Calculated properties

| Compound | Space group | System | experiment | Theory | Remark | Result |
|---|---|---|---|---|---|---|
| hexagonal Y2O3 | No. 164 | N substituting for O (N_O) (6-fold site), N doping level: 16.7% | - | LAK | - | net magnetic moment of the simulation cell (spin only) 1 Bohr magnetons; max. atomic spin moment m_s 0.567 Bohr magnetons |
| YScIn2N4 | Cm | (010) surface, 5.0 Å film | - | PBEsol | - | specific surface energy 2.21 J m-2 |
| MgPb3I8 | P2/m | sheet, 2 layers | - | revPBE+D3(BJ) | - | hole effective mass (harmonic mean over directions) 1.733 m_0 |
| zinc-blende CdSe | F-43m | (110) surface, 10.8 Å film | CdSe (wurtzite, P63mc): ionisation energy 6.62 eV ((110) face, photothreshold) | HSE06@PBE | - | ionisation energy 6.21 eV |
| VRh2Sn | I4/mmm | - | - | r2SCAN | - | mean density of states in a window of roughly ±0.2 eV centred on E_F 0.757 states/eV per atom; Fermi-surface average of v_F 2.869 10⁵ m/s; spin polarization around the Fermi energy 57.44 %; max. atomic spin moment m_s 1.537 Bohr magnetons |
| BaI2 | No. 62 | - | volume 42.18 Å³/atom (diffraction) | PET-OMAD-S (machine-learned potential) | - | average volume per atom 40.5 Å^3/atom |
| TiNb3C2N2 | No. 156 | - | - | PET-OMAD-S (machine-learned potential) | - | ΔE_f -0.82 eV per atom |
| CsRbNi2Cl6 | P-6m2 | neutral Cl vacancy (site 2 of 2), 30-atom cell | - | PBE | - | calculated largest gap near E_F 0.533 eV; calculated highest occupied to lowest unoccupied eigenvalue gap 0.189 eV |
| BaNi2P2 | No. 139 | (101) slab, d_slab = 3.8 Å | - | WC | doubtful | mean density of states in a window of roughly ±0.2 eV centred on E_F 0.382 states/eV per atom |
| InP3 | No. 166 | neutral P self-interstitial (P_i), 32-atom supercell | - | PBE+D3(BJ) | - | mean density of states in a window of roughly ±0.4 eV centred on E_F 0.125 states/eV per atom |
| WS2 | - | V substituting for W in a sheet, under +0.5% of biaxial strain in its plane, 25% V | - | PBEsol | - | vertical distance between the top and bottom atoms 3.114 Å; mean dopant–neighbour distance over the 6 closest atoms 2.348 Å; relative change in area per atom 0.000 % |
| KLuS2 | R-3m | (11-20) surface, 6.0 Å film | - | PBEsol | - | ionisation energy 4.18 eV |
| Si2CGe | P-4m2 | - | - | PBEsol | - | a-axis lattice constant 3.485 Å; lattice parameter c 9.946 Å |
| ScAu3 | No. 194 | (0001) slab, d_slab = 12.0 Å | - | PBEsol | doubtful | mean density of states in a window of roughly ±0.2 eV centred on E_F 0.661 states/eV per atom |
| GaBP2 | No. 156 | (11-20) slab, d_slab = 7.0 Å | - | PBEsol | - | CBM depth below vacuum 4.29 eV |
| fcc Pd | - | (001) slab, d_slab = 11.6 Å | Pd (fcc, Fm-3m): mean surface energy 2.1 J/m² | PW91 | doubtful: it includes the strain energy of another functional's geometry | specific surface energy 1.48 J m-2 |